Calculated properties

DFT (PBEsol) run on BeAg2GeS4 in I-4 finished: hole mass (harmonic mean over directions) = 0.503 m_e, median energy of the optical transitions = 5.097 eV
DFT-LDA run on calcium iron lead oxide Ca2FePbO6 in I4/m (remark: not the ground state; doubtful: it includes the strain energy of another functional's geometry) finished: formation energy = -2.16 eV per atom
DFT (PBEsol) run on NbRh3 intermetallic in P6_3/mmc finished: volume = 14.2 Å³ per atom [lab value: NbRh3 (Pm-3m): volume = 14.43 Å³/atom (diffraction)]
DFT (PBEsol) run on NaBrF6 in R-3m finished: lowest optical phonon at the zone centre (negative if imaginary) = -68.77 cm⁻¹, mean electronic relative permittivity = 2.550, long-wavelength refractive index (mean over directions) = 1.597, birefringence (extraordinary less ordinary index) = 0.064